[DFT (PBE)] LaIr2As2 in P4/nmm, (100) surface, 8.7 Å film: density of states within about 0.2 eV of the Fermi energy = 0.528 states/eV per atom
[DFT-LDA] Ir2MoZrSi2 in Pmc21, (010) slab, 7.2 Å thin film: density of states within about 0.2 eV of the Fermi energy = 0.912 states/eV per atom
[DFT (PBEsol)] GeSi2N4 in Pm, N-site S (site 4 of 8), 6.25% S doping: calculated largest eigenvalue gap in the neighborhood of the Fermi level = 1.589 eV, calculated HOMO-LUMO gap = 0.234 eV
[optB88-vdW] ZnMgO2 in P-4m2, Mg-site Sb, 1 of 8 replaced (remark: doubtful: it includes the strain energy of another functional's geometry): energy of substitution = 6.23 eV
[DFT (PBE)] titanium(IV) oxide(B): a-axis length = 12.28 Å, b = 3.759 Å, lattice parameter c = 6.625 Å, ρ = 3.629 g/cc, average nearest-neighbor distance = 1.863 Å, β angle of the conventional unit cell = 107.0 deg [measured: a = 12.197, b = 3.754, c = 6.535 Å (on the paper's own axes), density = 3.73 g/cm³ (TiO2(B), monoclinic)]
[DFT (PBEsol)] TaSiC2 in P63mc, (11-20) slab, 4.8 Å thin film: surface energy = 2.01 J/m^2
[LAK] wurtzite ZnSe in P63mc, (10-10) surface, 13.8 Å film: valence band maximum below the vacuum level = 5.97 eV [measured: ZnSe (F-43m): ionisation energy = 6.76 eV]
[DFT (PBE)] AuBe5-type Ni5Zr in F-43m, Ni-site Pd (6-fold site), 20% Pd doping (remark: doubtful): density of states within about 0.4 eV of the Fermi energy = 1.113 states/eV per atom, degree of spin polarisation around EF = -22.41 %
[MACE-MPA-0 (machine-learned potential)] Ni3Sn in Pmmn: mean atomic volume = 12.9 Å3/atom [measured: Ni3Sn (Fm-3m): volume = 13.37 Å³/atom (diffraction)]
[MACE-MPA-0 (machine-learned potential)] tetragonal thallium indium selenide in I4/mcm: mean atomic volume = 30.2 Å3/atom [measured: volume = 27.90 Å³/atom (diffraction)]
[DFT (PBEsol)] AlW2N in P63/mmc, neutral W-on-Al antisite defect, 32-atom host supercell, chemical potentials taken from the elemental phases: defect formation energy = 1.23 eV
[DFT-LDA] AlYN2 in R-3m, (11-20) slab, 4.8 Å thin film: CBM depth below vacuum = 3.19 eV